Simulation summary

* MgZnO2 (space group R-3m): PBEsol lattice constant a 3.002 Å, lattice constant c 29.35 Å, density 5.292 g/cm³, mean distance to the nearest neighbour 2.113 Å, shortest distance from Mg to its first shell of neighbours 2.098 Å, longest distance from Mg to its first shell of neighbours 2.115 Å
* rhombohedral Gd14Sn3As12 (space group R3): PBE+U lattice constant a 12.64 Å, lattice constant c 15.95 Å
* orthorhombic TiTaO4 (space group Pmn2_1), biaxial ε∥ = +2%, (100) plane: PBE lattice constant a 2.969 Å, lattice constant b 9.770 Å, lattice constant c 4.866 Å, density 6.891 g/cm³, mean distance to the nearest neighbour 1.987 Å, shortest distance from O to its first shell of neighbours 1.953 Å
* trigonal ordered Ge0.75Si0.25 (space group P3m1), uniaxial strain ∥ [1-100]: -2.4%: PBEsol lattice constant a 3.896 Å, lattice constant c 13.09 Å, density 4.673 g/cm³, mean distance to the nearest neighbour 2.405 Å, shortest distance from Ge to its first shell of neighbours 2.393 Å, longest distance from Ge to its first shell of neighbours 2.467 Å
* orthorhombic WHfO4 (space group Cmmm), biaxial ε∥ = +1.2%, (001) plane: PBE lattice constant a 6.906 Å, lattice constant b 7.082 Å, lattice constant c 3.025 Å, density 9.571 g/cm³, mean distance to the nearest neighbour 2.054 Å, shortest distance from W to its first shell of neighbours 2.032 Å
* trigonal SnSi2CGe2 (space group P3m1): PBE lattice constant a 3.784 Å, lattice constant c 9.725 Å, density 4.574 g/cm³, mean distance to the nearest neighbour 2.296 Å
* cubic AuCuNiSn (space group F-43m): PBEsol lattice constant a 6.231 Å, density 12.03 g/cm³, mean distance to the nearest neighbour 2.698 Å
* orthorhombic RuCuAl2 (space group Cmme), uniaxial strain ∥ [100]: +2.4%: r2SCAN lattice constant a 5.191 Å, lattice constant b 8.085 Å, lattice constant c 5.094 Å, density 6.791 g/cm³, mean distance to the nearest neighbour 2.542 Å, shortest distance from Cu to its first shell of neighbours 2.547 Å
* trigonal K2NaCl3 (space group P-3m1), biaxial ε∥ = +2.4%, (0001) plane: PBE lattice constant a 4.433 Å, lattice constant c 10.48 Å, density 1.933 g/cm³, mean distance to the nearest neighbour 3.069 Å, shortest distance from K to its first shell of neighbours 3.165 Å, longest distance from K to its first shell of neighbours 3.166 Å
* monoclinic ordered W0.5Mo0.5SSe (space group Cm), biaxial ε∥ = -1.5%, (100) plane: r²SCAN+D3(BJ) lattice constant a 12.99 Å, lattice constant b 3.188 Å, lattice constant c 11.03 Å, density 7.374 g/cm³, mean distance to the nearest neighbour 2.431 Å, shortest distance from S to its first shell of neighbours 2.380 Å
* rocksalt ZrN: PBE lattice constant a 4.584 Å, density 7.255 g/cm³, mean distance to the nearest neighbour 2.292 Å [measured: a = 4.61 Å (rock salt), density = 7.349 g/cm³ (NaCl type, X-ray density)]
* rhombohedral ordered Mg0.5Cd0.5S (space group R-3m): PBE lattice constant a 3.797 Å, lattice constant c 18.61 Å, density 4.305 g/cm³, mean distance to the nearest neighbour 2.662 Å, shortest distance from Cd to its first shell of neighbours 2.736 Å, longest distance from Cd to its first shell of neighbours 2.736 Å
* orthorhombic WMo2Al (space group Ama2), uniaxial strain ∥ [001]: -2.4%: r2SCAN lattice constant a 4.955 Å, lattice constant b 7.100 Å, lattice constant c 6.860 Å, density 11.08 g/cm³, mean distance to the nearest neighbour 2.534 Å, shortest distance from Al to its first shell of neighbours 2.724 Å
* Sr3ZrTi2O9 (space group P4/mmm): r2SCAN lattice constant a 4.011 Å, lattice constant c 11.94 Å, density 5.133 g/cm³, mean distance to the nearest neighbour 2.130 Å, shortest distance from Ti to its first shell of neighbours 1.917 Å, longest distance from Ti to its first shell of neighbours 2.006 Å
* rhombohedral ordered In0.2Ga0.8Sb (space group R3m), uniaxial strain ∥ [0001]: -1.5%: PBEsol lattice constant a 4.401 Å, lattice constant c 52.86 Å, density 5.632 g/cm³, mean distance to the nearest neighbour 2.647 Å, shortest distance from Ga to its first shell of neighbours 2.625 Å, longest distance from Ga to its first shell of neighbours 2.669 Å
* tetragonal BaTiO3 (space group P4mm), biaxial ε∥ = +1%, (001) plane: PBE lattice constant a 4.031 Å, lattice constant c 4.150 Å, density 5.742 g/cm³, mean distance to the nearest neighbour 2.100 Å, shortest distance from Ba to its first shell of neighbours 2.819 Å, longest distance from Ba to its first shell of neighbours 2.968 Å [measured: unstrained BaTiO3 (tetragonal perovskite, P4mm): a = 3.992, c = 4.032 Å; unstrained BaTiO3 (tetragonal, P4mm): density = 6.02 g/cm³ (calculated from crystal structure)]
* MgAl2SnO6 (space group R32), at 8 GPa: r2SCAN lattice constant a 5.039 Å, lattice constant c 12.50 Å, density 5.309 g/cm³, mean distance to the nearest neighbour 1.886 Å, shortest distance from Al to its first shell of neighbours 1.842 Å, longest distance from Al to its first shell of neighbours 1.908 Å
* rhombohedral Cd2AsCl (space group R3m), biaxial ε∥ = +2.4%, (0001) plane: PBEsol lattice constant a 4.522 Å, lattice constant c 20.01 Å, density 4.712 g/cm³, mean distance to the nearest neighbour 2.621 Å, shortest distance from Cl to its first shell of neighbours 2.808 Å, longest distance from Cl to its first shell of neighbours 2.953 Å
* Ag6ZnSi (space group Pmm2), +0.75% biaxial strain in the (001) plane: PBE lattice constant a 2.973 Å, lattice constant b 9.209 Å, lattice constant c 5.037 Å, density 8.920 g/cm³, mean distance to the nearest neighbour 2.790 Å, shortest distance from Zn to its first shell of neighbours 2.756 Å
* HfZrGe2O8 (space group I-4): PBE lattice constant a 4.901 Å, lattice constant c 10.64 Å, density 7.054 g/cm³, mean distance to the nearest neighbour 1.853 Å, shortest distance from Zr to its first shell of neighbours 2.150 Å, longest distance from Zr to its first shell of neighbours 2.293 Å
* Mo3VS4Se4 (space group P3m1), +0.5% biaxial strain in the (0001) plane: PBE+D3(BJ) lattice constant a 3.228 Å, lattice constant c 24.59 Å, density 5.861 g/cm³, mean distance to the nearest neighbour 2.433 Å, shortest distance from Mo to its first shell of neighbours 2.406 Å, longest distance from Mo to its first shell of neighbours 2.527 Å
* hexagonal YMn6Sn6 (space group P6/mmm), uniaxial strain ∥ [0001]: +2.4%: PBE lattice constant a 5.434 Å, lattice constant c 9.206 Å, density 7.976 g/cm³, mean distance to the nearest neighbour 2.780 Å, shortest distance from Mn to its first shell of neighbours 2.717 Å, longest distance from Mn to its first shell of neighbours 2.823 Å [measured: unstrained YMn6Sn6 (HfFe6Ge6-type hexagonal, P6/mmm): a = 5.54, c = 9.02 Å (300 K, x-ray diffraction)]
* trigonal Cd4Hg2STe5 (space group P3m1), uniaxial strain ∥ [0001]: +2%: PBE lattice constant a 4.592 Å, lattice constant c 23.04 Å, density 6.003 g/cm³, mean distance to the nearest neighbour 2.802 Å, shortest distance from Cd to its first shell of neighbours 2.580 Å, longest distance from Cd to its first shell of neighbours 2.879 Å
* monoclinic NaAg4Br5 (space group C2/m): PBE lattice constant a 13.73 Å, lattice constant b 4.177 Å, lattice constant c 10.14 Å, density 5.595 g/cm³, mean distance to the nearest neighbour 2.912 Å, β of the conventional cell 119.4 °